Calculated properties

Calculations on Pr₂NiO₃F₂ (space group Cccm) with r2SCAN+U (remark: 4f moments left out) yield a net moment of 0.0 μB/atom.

Calculations on Ba₂Ce₂Th₃O₁₁ (space group R3̄m) with r2SCAN+U (remark: the magnetic order is undecided) yield a net moment of 0.1 μB/atom.

With r2SCAN+U, we obtain for Ca₂MnFe₂O₈ (space group C2) a net moment of 0.0 μB/atom.

Calculations on BaZrCl₆ (space group R3̄) with r2SCAN+rVV10 yield a net moment of 0.0 μB/atom.

Calculations on FeAlRh₂O₆ (space group P6̄m2) with r2SCAN+U yield a largest atomic moment of 3.66 μB, a magnetisation of 0.00 T and a lead of parallel spins over the best other order of -296 meV per magnetic atom.

Calculations on Cs₂Cu₄ClF₁₁ (space group P2/c) with r²SCAN yield a theoretical band gap of 0.3 eV.

With r²SCAN, we obtain for Li2EuGe (space group Pmmn) a density of 4.49 g/cm³, an energy above competing phases of -19 meV/atom, a cohesive energy of 2.79 eV/atom and a states at Fermi level of 0.39 per eV per atom.

Calculations on FeGaAs₂O₈ (space group P2/m) with r2SCAN+U yield a largest atomic moment of 3.98 μB, a magnetisation of 0.00 T and a lead of parallel spins over the best other order of -8 meV per magnetic atom.

With HSE06 under pressure (with r2SCAN's cells and pressures), we obtain for NaTl₂IrF₆ (space group Fm3̄m) a HSE06 gap's slope with the logarithm of the volume of -2.02 eV and a least direct HSE06 gap's slope with the logarithm of the volume of -2.02 eV.

Calculations on Mn2ZnPo4 (space group Fd-3m) with r²SCAN yield a net moment of 1.1 μB/atom.

With r²SCAN, we obtain for Cs₂AgAu (space group Fm3̄m) a density of 5.76 g/cm³, an energy above competing phases of 67 meV/atom and a cohesive energy of 2.04 eV/atom.

With r²SCAN, we obtain for In4P2S3 (space group Imm2) a density of 4.24 g/cm³, an energy above competing phases of 37 meV/atom and a cohesive energy of 3.36 eV/atom.

Calculations on Na₆(C₂)(CN₂)₂ (space group C2/m) with HSE yield a theoretical least direct gap of 4.72 eV.

Experimentally, LaN (Fm-3m) has a formation enthalpy of -301.7 kJ/mol, or -1.5633 eV/atom (298 K). Calculations on rock-salt LaN with the RPA on formation and cohesion (on PBEsol's orbitals) yield a formation energy by the RPA of -1.35 eV per atom.

With r2SCAN with spin-orbit coupling in second variation, we obtain for Sr₂MnI₄F₂ (space group P4̄m2) an orbital moment of the most magnetic atom in r2SCAN of 0.025 μB.

With HSE, we obtain for AsTeCl (space group P6₃mc) a theoretical band gap of 1.7 eV.

Calculations on LiFeP (space group P4/nmm) with GGA-PBEsol yield an energy of formation of -0.7 eV/atom.

Measurements on NaH2PO4 (P21/c) find a volume of 10.36 Å³/atom (30 K, diffraction). With r²SCAN, we obtain for NaH2PO4 (space group Fdd2) a volume of 10 Å³/atom.

With HSE, we obtain for LuSe₂ (space group P2₁/c) a theoretical band gap of 0.6 eV.

With HSE, we obtain for CuFeBr₄ (space group P4̄2c) a largest atomic moment of 3.89 μB, a magnetisation of 0.00 T and a lead of parallel spins over the best other order of -1 meV per magnetic atom.

Calculations on Na₂LiAs (space group P6₃/mmc) with r²SCAN yield an electronic permittivity by r2SCAN of 6.49.

Calculations on SrZnGe (space group P6₃/mmc) with GGA-PBE yield a volume of 25 Å³/atom.

Calculations on CN2S2Cl2 (space group P21/m) with r2SCAN+D4 yield a density of 2.12 g/cm³ and an energy above competing phases of 231 meV/atom.

Calculations on Tl₃SbS₃ (space group R3m) with r2SCAN+rVV10 yield an energy of formation of -0.4 eV/atom.